First-principles data

We ran r2SCAN on Ni2CrS4 [Cm] and found that its bulk modulus is 81 GPa. When Li₄MgGe [P3̄m1, trigonal] is calculated with r2SCAN, the bulk modulus is 29 GPa. When chromatite (CaCrO₄) is calculated with r2SCAN, the bulk modulus is 80 GPa. Experimentally, CaCrO4 (I41/amd) has a bulk modulus of 103.7 GPa (powder, energy-dispersive X-ray diffraction in a diamond anvil cell). We ran r2SCAN on fresnoite-type Cs₂V₃O₈ and found that its bulk modulus is 43 GPa. When GdCuO₂ [R3̄m, rhombohedral] is calculated with r²SCAN+U, the bulk modulus is 121 GPa. We ran r2SCAN on aragonite-type SrCO₃ and found that its bulk modulus is 65 GPa. Experimentally, it has a bulk modulus of 64 GPa (Brillouin scattering). When Rh4InAs3 [Imm2] is calculated with r2SCAN, the bulk modulus is 171 GPa. We ran r2SCAN on Ni₄Ir [I4/m, tetragonal] and found that its bulk modulus is 239 GPa. We ran r2SCAN on CsCl-type CaPd [Pm-3m] and found that its bulk modulus is 61 GPa. When YInTe₃ [Cmc2₁, orthorhombic] is calculated with r²SCAN+rVV10, the bulk modulus is 25 GPa. When Na₃Au₃Sb₂ [R3̄m, rhombohedral] is calculated with r²SCAN+rVV10, the bulk modulus is 36 GPa. When chalcopyrite LiInSe₂ is calculated with r²SCAN+rVV10, the bulk modulus is 36 GPa. When SrCu3Mn4O12 [Im-3] is calculated with r²SCAN+U, the bulk modulus is 216 GPa. When Hg₃CdS₄ [I4̄2m, tetragonal] is calculated with r²SCAN+rVV10, the bulk modulus is 62 GPa. We ran r2SCAN on HfFeAl [Amm2] and found that its bulk modulus is 135 GPa. When ScMn₆Ge₆ [P6/mmm, hexagonal] is calculated with r2SCAN, the bulk modulus is 139 GPa. We ran r2SCAN on TiVGeC [P6₃mc, hexagonal] and found that its bulk modulus is 178 GPa. We ran r2SCAN on La3MnFeS7 [P63] and found that its bulk modulus is 60 GPa. We ran r²SCAN+rVV10 on BaLa₄Cu₄FeO₁₃ [P4/m, tetragonal] and found that its bulk modulus is 152 GPa. We ran r2SCAN on Sc₂Fe [I4/mmm, tetragonal] and found that its bulk modulus is 70 GPa. When Heusler Co₂MnGa is calculated with r2SCAN, the bulk modulus is 194 GPa. When AlB [R3m, rhombohedral] is calculated with r2SCAN, the bulk modulus is 138 GPa. We ran r²SCAN+U on HfSiO₄ [I4₁/amd, tetragonal] and found that its bulk modulus is 237 GPa. When Na₂Al₂TeS₃ [C2, monoclinic] is calculated with r2SCAN, the bulk modulus is 35 GPa.